optB86b-vdW run on ilmenite-type zinc metagermanate finished: calculated widest gap near the Fermi level = 2.559 eV, calculated gap between filled and empty levels = 2.559 eV
HSE06+D3(BJ) run on delta-gallium selenide (P6_3mc, #186), Cd_Ga (site 2 of 4), x_Cd = 4.17% finished: calculated widest gap near the Fermi level = 1.178 eV, calculated gap between filled and empty levels = 0.000 eV [lab value: GaSe (P63mc): band gap = 2.3 eV (film, 3 layers, 77 K, scanning tunnelling spectroscopy)]
DFT-HSE06 run on tavorite-type FeSO4F (C2/c, #15), Mn_Fe, 1 in every 4 substituted (remark: not the ground state) finished: calculated widest gap near the Fermi level = 3.039 eV, calculated gap between filled and empty levels = 3.039 eV, net spin moment of the cell = 19 μB, largest spin moment on one atom = 4.257 μB
DFT-HSE06 run on RuAl2 (I4/mmm, #139), Hg_Al, x_Hg = 5.56% finished: calculated widest gap near the Fermi level = 0.260 eV, calculated gap between filled and empty levels = 0.000 eV [lab value: undoped RuAl2 (Fddd): band gap = 0.3 eV (polycrystal, 95% dense, Arrhenius fit of resistivity above 500 K)]
DFT (LDA) run on germanium diselenide (GeSe2) (I-42d, #122), Si_Ge, 1 in every 16 substituted finished: calculated widest gap near the Fermi level = 1.605 eV, calculated gap between filled and empty levels = 1.605 eV [lab value: undoped GeSe2 (amorphous): optical gap = 2.1 eV (298 K)]
AM05 run on Föppl-structure lithium peroxide, Au_Li (site 2 of 2), x_Au = 6.25% finished: calculated widest gap near the Fermi level = 1.955 eV, calculated gap between filled and empty levels = 1.955 eV [lab value: undoped LiO (P63/mmc): optical gap = 3.0 eV (powder, 295 K, UV/Vis diffuse reflectance)]
AK13 run on ordered In0.25Al0.75As0.25Sb0.75 (P1, #1) finished: calculated widest gap near the Fermi level = 1.246 eV, calculated gap between filled and empty levels = 1.246 eV
DFT-HSE06 run on KHgC2N2I (Cmcm, #63), neutral I_Hg, 28-atom supercell (remark: doubtful: a missing or small moment may come from starting with too little spin, or none) finished: calculated widest gap near the Fermi level = 3.696 eV, net spin moment of the cell = 0.000 μB, largest spin moment on one atom = 0.000 μB
DFT-HSE06 run on Be2SnGeAs4 (I-4), Si substituting for Ge, 1 in 4 finished: calculated widest gap near the Fermi level = 1.361 eV, calculated gap between filled and empty levels = 1.361 eV
DFT-HSE06 run on ordered In0.25Ga0.75As0.5Sb0.5 (C2, #5) finished: calculated widest gap near the Fermi level = 0.656 eV, calculated gap between filled and empty levels = 0.656 eV
DFT-HSE06 run on SnGe2Si4 (Cm, #8), Sb_Sn (next to 4 Si), 1 in every 6 substituted finished: calculated widest gap near the Fermi level = 0.507 eV, calculated gap between filled and empty levels = 0.000 eV
AK13 run on α-bismuth selenide, Cl_Se (6-fold site), 1 in every 21 substituted finished: calculated widest gap near the Fermi level = 1.146 eV, calculated gap between filled and empty levels = 0.000 eV [lab value: undoped Bi2Se3 (trigonal layered, R-3m): band gap = 0.2 eV (optical measurement)]